Computed values

| Formula | Space group | System | measured | Functional | Volume per atom [Å³/atom] |
|---|---|---|---|---|---|
| C7H7IO4 | P-1 | - | - | HSE06+D3 | 11.6 |
| TaRhPtZn | I-4m2 | - | - | r2SCAN | 14.9 |
| pyrite-type PdSe2 | - | - | PdSe2 (Pbca): volume 21.20 Å³/atom (diffraction) | PBEsol | 19.4 |
| CaFe2B2 | I4/mmm | - | - | r2SCAN | 13.0 |
| YInCu2Te4 | P2/m | - | - | PBEsol | 26.8 |
| Rh2O3(II)-type In2O3 | - | - | In2O3 (R-3c): volume 12.61 Å³/atom (diffraction) | LDA | 12.2 |
| Ag2CdPbO4 | P2/m | - | - | MACE-MPA-0 (machine-learned potential) | 14.7 |
| ZnBrI | P6_3mc | at 4 GPa | - | rev-vdW-DF2 | 25.4 |
| In4SiO8 | C2/m | at 16 GPa | - | WC | 11.4 |
| TlSe-type In0.5Ga0.5Te | - | -2% biaxial strain parallel to (100) | - | PBEsol | 27.7 |
| AgCd2AlSe4 | P1 | P1 order with 50% unlike pairs | - | PET-OMat-S (machine-learned potential) | 27.6 |
| ordered In0.25Al0.625Ga0.125Te0.5S0.5 | Cm | +2.4% biaxial strain parallel to (100) | - | rVV10 | 28.6 |
| In3Al2BP6 | P3m1 | - | - | HSE06 | 21.5 |
| Cu5Al6 | Immm | - | - | r2SCAN+rVV10 | 13.5 |
| MnNi3Ga2 | P-3m1 | spins parallel | - | r2SCAN | 12.0 |
| Nb5Se4 | I4/m | +2% biaxial strain parallel to (110) | - | r2SCAN | 19.4 |